## SnGaYAg (Pmmm)
vdW-DF3-opt2 results
density of states within about 0.2 eV of the Fermi energy: 0.387 states/eV per atom
average Fermi velocity: 7.468 10⁵ m/s

## Hg$_{2}$Cd$_{2}$MgSe$_{5}$ (I$\bar{4}$m2)
PET-OMat-S (machine-learned potential) results
formation energy: -0.57 eV/atom

## tetragonal zircon bismuth vanadium tetraoxide, +1.6% uniaxial strain along [100]
PBE0 results
remark: without LO-TO splitting
highest optical phonon frequency at Γ: 901 1/cm
measured: unstrained BiVO4 (I41/amd): highest zone-centre phonon 858 cm⁻¹ (Raman)

## InCrCu$_{2}$O$_{4}$ (C2/m)
TM results
remark: not the ground state
magnetic moment per atom: 0.00 μB per atom

## ZnCa$_{4}$O$_{5}$ (I4)
MACE-MPA-0+D3(BJ) (machine-learned potential) results
min. optical phonon freq. at Γ (imag. as negative): 115.9 1/cm

## Cs$_{2}$SeI$_{4}$ (I4/mmm), -2.4% biaxial strain in the (001) plane
r²SCAN results
strain along the (001) plane normal: 1.950 %

## RhFr$_{2}$F$_{5}$ (P4/mmm), -3% biaxial strain in the (001) plane, other dimensions held
r2SCAN-L results
magnetic moment per atom: 0.00 μB per atom

## TiCu$_{2}$BaS$_{3}$Se (P1)
GGA-PBEsol results
transverse acoustic velocity v$_{T}$ in polycrystalline form: 2.172 km s⁻¹
θ$_{D}$ from the mean sound velocity: 255.9 K

## MgHg$_{4}$SeTe$_{4}$ (R3m)
GGA-PBEsol results
formation energy: -0.28 eV/atom

## Zr$_{2}$CuN (R3m)
rSCAN results
density of states within about 0.2 eV of the Fermi energy: 0.433 states/eV per atom
average Fermi velocity: 3.037 10⁵ m/s

## Ir$_{6}$Y$_{2}$B (Fm$\bar{3}$m)
vdW-DF2 results
formation energy: -0.74 eV/atom

## YSO (Cmce)
SevenNet-l3i5 (machine-learned potential) results
bulk modulus: 95 GPa

## AuInTe4 (C2/m)
LDA results
density of states within about 0.2 eV of the Fermi energy: 0.528 states/eV per atom

## plumbic oxide (Pnnm), at 1.5 GPa
GGA-PBEsol results
remark: doubtful: the cell may not be fully relaxed
min. optical phonon freq. at Γ (imag. as negative): -38.16 1/cm

## Al2PAs (P-4m2), at 4 GPa
GGA-PBEsol results
theoretical E$_{g}$^dir: 1.250 eV

## MgPo (F-43m)
PBEsol+SOC results
orientationally averaged effective hole mass (harmonic average): 0.072 m_0
arithmetic mean of the Voigt and Reuss shear moduli: 8.46 GPa
Young's modulus E in the Hill approximation: 23.14 GPa
elastic constant C$_{11}$: 35.88 GPa
elastic constant C$_{12}$: 25.67 GPa

## ScAsS$_{2}$ (P1)
r²SCAN results
min. optical phonon freq. at Γ (imag. as negative): 72.05 1/cm
average high-frequency dielectric constant: 7.135
static refractive index n(0) averaged over directions: 2.671

## RhZnTlI$_{6}$ (P312)
HSE results
theoretical E$_{g}$^dir: 2.151 eV

## ZnBaSi$_{2}$N$_{4}$ (I$\bar{4}$)
r²SCAN results
theoretical E$_{g}$^dir: 1.114 eV

## NiPtCa$_{2}$Ge$_{2}$ (P$\bar{4}$m2)
HSE results
density of states within about 0.2 eV of the Fermi energy: 0.482 states/eV per atom

## InGaP2 (P3m1), -0.75% uniaxial strain along [1-100]
r²SCAN results
strain-induced change in total energy: 0.473 meV atom⁻¹
uniaxial tensile stress (negative in compression): -0.838 GPa

## MgCaSrTe$_{3}$ (C2/c)
r2SCAN+SOC results
orientationally averaged effective hole mass (harmonic average): 0.348 m_0

## NbTa$_{2}$Mo$_{3}$C$_{6}$ (P$\bar{3}$m1)
mBEEF results
theoretical band gap: 0.00 eV

## Ti2Pt2GePb (R3m)
PET-OMAD-S (machine-learned potential) results
min. optical phonon freq. at Γ (imag. as negative): 68.26 1/cm